Compound, Symmetry, Functional, Remark, Result, experiment
Pd2 Pt1 S6, P21/c, r2SCAN+rVV10, -, magnetization M 0.0 Bohr magnetons per atom, -
S6 Ta3 V1, P6322, r2SCAN+rVV10, the magnetic order is undecided, largest atom-resolved magnetic moment 1.80 Bohr magnetons; magnetization 0.00 T; absolute spin polarisation at the Fermi level 0.0 %; energy by which FM order is favored over the best competing order -4 meV per magnetic atom, -
Bi1 Si1 Te3, R-3, r2SCAN+rVV10, -, density 6.12 g cm⁻³; energy relative to competing phases -50 meV per atom; cohesive energy (E_coh) 3.20 eV/atom, -
Al1 Ce1 Ru2, Fm-3m, r2SCAN meta-GGA, -, magnetization M 0.0 Bohr magnetons per atom, -
Ge1 I1 La1, P-3m1, r2SCAN+rVV10, -, density 5.78 g cm⁻³; energy relative to competing phases 9 meV per atom; cohesive energy (E_coh) 4.54 eV/atom; electronic density of states at the Fermi level N(EF) 0.36 per eV per atom, -
fluoborite (Mg3(BO3)F3), -, GGA-PBE, -, magnetization M 0.0 Bohr magnetons per atom, -
Fe3 O6 V1, Pna21, r2SCAN+U, -, energy by which FM order is favored over the best competing order -192 meV per magnetic atom, -
As1 S1 Ti1, Immm, r2SCAN+rVV10, -, shear modulus μ 79 GPa; tensile modulus 193 GPa, -
HgPtF6, R-3, r2SCAN meta-GGA, -, E_f -1.6 eV/atom, -
NbS4, Ibam, HSEsol, -, magnetization M 0.0 Bohr magnetons per atom, -
NbVO4, I41md, r2SCAN+rVV10, -, cell volume per atom 11 A^3/atom, -
Cr1 K1 O2, I-42d, r2SCAN meta-GGA, -, cell volume per atom 15 A^3/atom, Cr1 K1 O2 (R-3m): volume = 11.97 Å³/atom (diffraction)
Fe2 Lu1 Si2, Pbcm, r2SCAN meta-GGA, -, cell volume per atom 14 A^3/atom, -
La1 Ni4 Sc1, F-43m, r2SCAN meta-GGA, -, E_f -0.3 eV/atom, -
O6 Pb1 Ta2, R-3m, r2SCAN meta-GGA, -, magnetization M 0.0 Bohr magnetons per atom, -
Cs3 In1 Sn4, Cmcm, r2SCAN meta-GGA, -, density 4.17 g cm⁻³; cohesive energy (E_coh) 2.50 eV/atom, -